DFT results

- Mg6IrRh2Cu3 (space group C2/m): r2SCAN+SOC volume 15 Å³ per atom
- Pb<sub>3</sub>SnO (space group Pm-3m): DFT-LDA volume 24 Å³ per atom
- body-centered cubic Mo, (110) biaxial strain, ε = +1.6%: PET-OMAD-S (machine-learned potential) volume 16 Å³ per atom [measured: unstrained Mo (Im-3m): volume = 15.58 Å³/atom (diffraction)]
- HgSnBiSb (space group I2<sub>1</sub>2<sub>1</sub>2<sub>1</sub>): AM05 volume 36 Å³ per atom
- Ba<sub>3</sub>FeBi<sub>2</sub>O<sub>9</sub> (space group P-3m1): PET-OMat-S (machine-learned potential) volume 16 Å³ per atom
- weberite-type La<sub>3</sub>TaO<sub>7</sub>: DFT (PBEsol) volume 15 Å³ per atom
- BaPbF<sub>6</sub> (space group R-3): DFT (PBEsol) volume 15 Å³ per atom [measured: BaPbF6 (R-3m): volume = 15.08 Å³/atom (diffraction)]
- Mg<sub>2</sub>CdZn<sub>2</sub>S<sub>5</sub> (space group I-4m2), (001) biaxial strain, ε = +3%: DFT-LDA volume 22 Å³ per atom
- CdHgSeS (space group Cc): HSE06 hybrid DFT volume 27 Å³ per atom
- In<sub>2</sub>GaF<sub>5</sub> (space group I4mm): r2SCAN+rVV10 volume 19 Å³ per atom
- Y<sub>2</sub>Ag<sub>2</sub>Se<sub>3</sub>S (space group Cm): DFT-LDA volume 23 Å³ per atom
- ZnIr2S4 (space group Fd-3m): PET-OMAD-S (machine-learned potential) volume 17 Å³ per atom
- Heusler YAu<sub>2</sub>In (space group Fm-3m): HISS volume 21 Å³ per atom [measured: volume = 20.58 Å³/atom (diffraction)]
- Ce<sub>2</sub>PdZnO<sub>6</sub> (space group R-3): DFT (PBEsol) volume 12 Å³ per atom
- TaNi<sub>5</sub> (space group P-62m): HSE06 hybrid DFT volume 11 Å³ per atom
- NaLa2RuO6 (space group C2/m): HSEsol (remark: not the ground state) volume 13 Å³ per atom [measured: NaLa2RuO6 (P21/c): volume = 13.24 Å³/atom (diffraction)]
- Mg<sub>2</sub>InPN<sub>4</sub> (space group Pmn2<sub>1</sub>): r2SCAN meta-GGA volume 12 Å³ per atom
- SrO<sub>2</sub> (space group C2/c): BEEF-vdW volume 16 Å³ per atom [measured: SrO2 (I4/mmm): volume = 13.76 Å³/atom (diffraction)]
- Sc<sub>4</sub>Se<sub>3</sub>STe<sub>2</sub> (space group C2): HSE03+SOC volume 27 Å³ per atom
- ZrCuIn5 (space group P4/mmm): r2SCAN+SOC volume 22 Å³ per atom
- Na<sub>2</sub>ZnSnSeS<sub>3</sub> (space group Cm): DFT (PBEsol) volume 25 Å³ per atom
- Pb<sub>2</sub>Nb<sub>2</sub>O<sub>7</sub> (space group Cmc2<sub>1</sub>): r2SCAN+rVV10 volume 14 Å³ per atom
- ZrIr<sub>2</sub>Zn (space group P4/mmm), (110) biaxial strain, ε = +0.75%: r2SCAN meta-GGA volume 16 Å³ per atom
- Zr<sub>2</sub>N<sub>2</sub>Se (space group P6<sub>3</sub>/mmc), at 8 gigapascals: HISS volume 14 Å³ per atom
- TiCrNiAl (space group F-43m), uniaxial strain ε = -1.2% along [001]: AM05 volume 13 Å³ per atom
- Ca<sub>4</sub>AuCu (space group I422), (001) biaxial strain, ε = +2%: vdW-DF3-opt2 volume 29 Å³ per atom
- BaScAgSe3 (space group Cmcm): GAM volume 28 Å³ per atom
- Sr2WO5 (space group C2/c), -1.2% biaxial strain in the (001) plane: HSE06 hybrid DFT volume 14 Å³ per atom
- NbVN (space group P31m): MACE-MPA-0 (machine-learned potential) volume 12 Å³ per atom
- Rb<sub>2</sub>KI<sub>3</sub> (space group P-3m1): WC volume 47 Å³ per atom
- Li2InGaO4 (space group I-4): r2SCAN meta-GGA volume 12 Å³ per atom
- In<sub>2</sub>SnPb (space group I-4m2), uniaxial strain ε = -1% along [010]: DFT-LDA volume 26 Å³ per atom